We ran WC on TiVCN [P3m1] and found that its density of states within about 0.2 eV of the Fermi level is 0.297 states/eV per atom and its mean Fermi velocity is 3.321 10⁵ m/s.
We ran DFT (PBE) on InAg2Au [P-3m1, no. 164] and found that its density of states within about 0.2 eV of the Fermi level is 0.306 states/eV per atom and its mean Fermi velocity is 10.51 10⁵ m/s.
We ran DFT (r2SCAN) on Al2Ta3Ti3 [R32, no. 155] (in the Ti3W3Al2 lattice) and found that its density of states within about 0.2 eV of the Fermi level is 1.230 states/eV per atom.
We ran DFT (PBEsol) on B11 AuTi [P4/nmm, no. 129] and found that its density of states within about 0.2 eV of the Fermi level is 0.523 states/eV per atom, its mean Fermi velocity is 4.249 10⁵ m/s, its Drude plasma energy (mean over directions) is 4.011 eV, its Drude plasma energy (in the basal plane) is 4.418 eV, its Drude plasma energy (along c) is 3.039 eV and its resistivity times mean free path, ρλ (mean over directions) is 13.90 10⁻¹⁶ Ω m².
When WSi [Pm-3m] (on the lattice of RuSi) is calculated with MS2, the density of states within about 0.2 eV of the Fermi level is 0.943 states/eV per atom and the mean Fermi velocity is 5.361 10⁵ m/s.
When Al2PN [P-4m2] is calculated with DFT (PBEsol) (remark: doubtful), the density of states within about 0.2 eV of the Fermi level is 0.097 states/eV per atom.
When rock salt ScN (ε_[110] = +2.4%, uniaxial) is calculated with DFT (LDA), the density of states within about 0.2 eV of the Fermi level is 0.035 states/eV per atom, the energy relative to the unstrained cell is 7.706 meV/atom and the uniaxial stress, positive in tension is 9.350 GPa.
We ran rSCAN on Mo2Ti4CN [P-3m1, no. 164] and found that its density of states within about 0.2 eV of the Fermi level is 0.814 states/eV per atom.
We ran DFT (LDA) on NiSi2 [Fm-3m, no. 225] (pressurized to 6 GPa) and found that its density of states within about 0.2 eV of the Fermi level is 0.286 states/eV per atom and its mean Fermi velocity is 6.482 10⁵ m/s.
When VTaSi [P3m1, no. 156] is calculated with DFT (r2SCAN), the density of states within about 0.2 eV of the Fermi level is 0.504 states/eV per atom, the Drude plasma energy (mean over directions) is 4.244 eV, the Drude plasma energy (in the basal plane) is 4.392 eV, the Drude plasma energy (along c) is 3.931 eV, the resistivity times mean free path, ρλ (mean over directions) is 14.76 10⁻¹⁶ Ω m² and the resistivity times mean free path, ρλ (in the basal plane) is 13.61 10⁻¹⁶ Ω m².
When half-Heusler InLiGe is calculated with DFT (PBEsol), the density of states within about 0.2 eV of the Fermi level is 0.040 states/eV per atom, the shear modulus (Hill average) is 36.73 GPa, the Young's modulus (Hill average) is 87.97 GPa, the elastic constant C11 is 90.69 GPa, the elastic constant C12 is 27.37 GPa and the elastic constant C44 is 40.56 GPa.
We ran DFT (r2SCAN) on Hf2CN [R-3m, no. 166] and found that its density of states within about 0.2 eV of the Fermi level is 0.214 states/eV per atom, its mean Fermi velocity is 9.508 10⁵ m/s, its Drude plasma energy (mean over directions) is 7.033 eV, its Drude plasma energy (in the basal plane) is 7.131 eV, its Drude plasma energy (along c) is 6.833 eV and its resistivity times mean free path, ρλ (mean over directions) is 10.30 10⁻¹⁶ Ω m².
We ran LDA (VWN) on NaAg2 [Fd-3m] and found that its density of states within about 0.2 eV of the Fermi level is 0.269 states/eV per atom.
We ran DFT (PBEsol) on rock salt LaSe (+1.5% (001) biaxial strain, out-of-plane dimension fixed) and found that its density of states within about 0.2 eV of the Fermi level is 0.625 states/eV per atom, its mean Fermi velocity is 6.564 10⁵ m/s, its Drude plasma energy (mean over directions) is 5.348 eV, its Drude plasma energy (in the basal plane) is 5.292 eV, its Drude plasma energy (along c) is 5.458 eV and its resistivity times mean free path, ρλ (mean over directions) is 12.07 10⁻¹⁶ Ω m².
We ran DFT (LDA) on NiAs-type NiS (ε_[1-100] = -2.4%, uniaxial) and found that its density of states within about 0.2 eV of the Fermi level is 0.582 states/eV per atom, its energy relative to the unstrained cell is 2.187 meV/atom and its uniaxial stress, positive in tension is -2.365 GPa.
Experimentally, TiC (Fm-3m) has a shear modulus of 184 GPa, a Young's modulus of 451 GPa (NaCl type, 298 K), a C11 of 500 GPa and a C12 of 110 GPa (single crystal). When rock-salt TiC [Fm-3m] is calculated with DFT (PBE), the density of states within about 0.2 eV of the Fermi level is 0.151 states/eV per atom, the mean Fermi velocity is 5.674 10⁵ m/s, the shear modulus (Hill average) is 180.3 GPa, the Young's modulus (Hill average) is 436.3 GPa, the elastic constant C11 is 513.1 GPa and the elastic constant C12 is 119.1 GPa.
Experiment gives MgCu2 (Fd-3m) a shear modulus of 36 GPa (Voigt average from measured stiffnesses). When MgCu2 [P6/mmm] is calculated with DFT (PBEsol), the density of states within about 0.2 eV of the Fermi level is 0.339 states/eV per atom, the mean Fermi velocity is 10.22 10⁵ m/s, the shear modulus (Hill average) is 41.00 GPa, the Young's modulus (Hill average) is 107.5 GPa, the elastic constant C11 is 185.5 GPa and the elastic constant C12 is 87.65 GPa.
We ran DFT (r2SCAN) on ZnNaGe [P4/nmm, no. 129] (remark: doubtful) and found that its density of states within about 0.2 eV of the Fermi level is 0.284 states/eV per atom.
We ran PBE+SOC on gray tin (Sn) (+3% (001) biaxial strain) and found that its density of states within about 0.2 eV of the Fermi level is 0.091 states/eV per atom.
We ran rev-vdW-DF2 on TlLiO2 [I4_1/amd, no. 141] (in the LiScO2 lattice) and found that its density of states within about 0.2 eV of the Fermi level is 0.062 states/eV per atom.
We ran DFT (r2SCAN) on hexagonal close-packed Os (+0.8% (0001) biaxial strain) and found that its density of states within about 0.2 eV of the Fermi level is 0.580 states/eV per atom, its mean Fermi velocity is 8.086 10⁵ m/s, its energy relative to the unstrained cell is 4.954 meV/atom and its mean in-plane stress, positive in tension is 6.880 GPa.
We ran LDA (VWN) on A15 SnV3 [Pm-3n, no. 223] and found that its density of states within about 0.2 eV of the Fermi level is 1.486 states/eV per atom.
Experiment gives unstrained Li (Im-3m) a plasma energy of 6.4 eV (Drude fit to optical data). We ran DFT (r2SCAN) on face-centered cubic Li (+2.4% (110) biaxial strain) and found that its density of states within about 0.2 eV of the Fermi level is 0.452 states/eV per atom, its mean Fermi velocity is 8.888 10⁵ m/s, its Drude plasma energy (mean over directions) is 6.823 eV, its resistivity times mean free path, ρλ (mean over directions) is 9.901 10⁻¹⁶ Ω m² and its mean in-plane stress, positive in tension is 0.480 GPa.
We ran DFT (PBE) on MoSiC2 [R3m, no. 160] and found that its density of states within about 0.2 eV of the Fermi level is 0.384 states/eV per atom and its mean Fermi velocity is 3.056 10⁵ m/s.
We ran SCAN on ZrTiC [R3m] and found that its density of states within about 0.2 eV of the Fermi level is 0.570 states/eV per atom and its mean Fermi velocity is 3.260 10⁵ m/s.
We ran DFT (r2SCAN) on γ-CuTi [P4/nmm, no. 129] (-2.4% (110) biaxial strain) and found that its density of states within about 0.2 eV of the Fermi level is 0.546 states/eV per atom, its mean Fermi velocity is 4.092 10⁵ m/s, its energy relative to the unstrained cell is 15.47 meV/atom and its mean in-plane stress, positive in tension is -7.799 GPa.
When SbGaP2 [R3m] is calculated with PW91, the density of states within about 0.2 eV of the Fermi level is 0.114 states/eV per atom.
When AlBaSi [P-6m2, no. 187] (in the BaAlGe lattice) is calculated with DFT (PBE), the density of states within about 0.2 eV of the Fermi level is 0.543 states/eV per atom and the mean Fermi velocity is 4.477 10⁵ m/s.
We ran DFT (PBEsol) on NbHfC2 [R-3m, no. 166] and found that its density of states within about 0.2 eV of the Fermi level is 0.313 states/eV per atom, its mean Fermi velocity is 6.447 10⁵ m/s, its Drude plasma energy (mean over directions) is 5.718 eV, its Drude plasma energy (in the basal plane) is 5.625 eV, its Drude plasma energy (along c) is 5.898 eV and its resistivity times mean free path, ρλ (mean over directions) is 10.57 10⁻¹⁶ Ω m².
When AlCuTa2 [P4/mmm, no. 123] is calculated with DFT (PBEsol), the density of states within about 0.2 eV of the Fermi level is 0.750 states/eV per atom, the mean Fermi velocity is 3.554 10⁵ m/s, the shear modulus (Hill average) is 71.00 GPa, the Young's modulus (Hill average) is 188.2 GPa, the elastic constant C11 is 321.2 GPa and the elastic constant C12 is 100.6 GPa.
We ran DFT (LDA) on Mo2SbP [P-6m2] and found that its density of states within about 0.2 eV of the Fermi level is 0.577 states/eV per atom and its mean Fermi velocity is 4.938 10⁵ m/s.
We ran DFT (r2SCAN) on MoWTaP3 [P3m1, no. 156] and found that its density of states within about 0.2 eV of the Fermi level is 0.425 states/eV per atom, its shear modulus (Hill average) is 140.2 GPa, its Young's modulus (Hill average) is 349.4 GPa, its elastic constant C11 is 344.7 GPa, its elastic constant C12 is 130.9 GPa and its elastic constant C13 is 166.3 GPa.